compound  space group  case  theory  remark  result  measured
Ti4VN4  #87  niobium incorporated on the vanadium sublattice, 1/4 substitution  MACE-MPA-0 (machine-learned potential)  -  ΔE_sub 0.00 eV  -
Ti2VSi2  #127  (100) face, slab thickness = 12.9 Å  PET-OMat-S (machine-learned potential)  -  surface energy per unit area 2.49 J/m^2  -
BaMg11Zn  P-1  neutral Zn-on-Mg antisite (next to 2 Ba, 9 Mg and 1 Zn), 26-atom cell, from the pure elements  vdW-DF3-opt1  doubtful: it includes the strain energy of another functional's geometry  defect formation energy 0.02 eV  -
Mg2Pt4AlGa3  #42  -  PET-MAD-S 1.6 (machine-learned potential)  -  formation energy from the elements -0.79 eV/atom  -
Ta4WRu  #123  (110) face, slab thickness = 9.0 Å  HSE06  -  N(E) within ~0.2 eV of EF 0.547 states/eV per atom  -
MnNb2S6  #12  -  HSE06  not the ground state; doubtful: it includes the strain energy of another functional's geometry  formation energy from the elements -0.94 eV/atom  -
B20 RuGe  P213  Cu substituting for Ru, 1 in 16  rSCAN  doubtful: it includes the strain energy of another functional's geometry  ΔE_sub 0.78 eV  -
Mn3Pt  #221  -  PBEsol  -  N(E) within ~0.2 eV of EF 1.211 states/eV per atom; mean magnitude of the group velocity on the Fermi surface 3.556 10⁵ m/s; near-EF spin polarization 15.87 %; largest local spin magnetic moment μ_spin 0.538 μB  ordered moment 3 μB (for Mn, give or take 0.3, at 77 K, by neutron diffraction, on a powder)